In the lab, KLuS2 (R-3m) shows an optical gap of 4.03 eV (at room temperature, by photoluminescence excitation, on Eu-doped single-crystalline platelets). PBEsol gives rhombohedral KLuS2 (R-3m) ((10-10) in-plane biaxial strain of +3%, no out-of-plane cell relaxation) a calculated E_gap of 2.2 eV. In experiments on AlF3 (R-3c), the band gap is 11.0 eV (approximate value). HSE06@PBE predicts that cubic AlF3 (Pm-3m) has a calculated E_gap of 10.0 eV.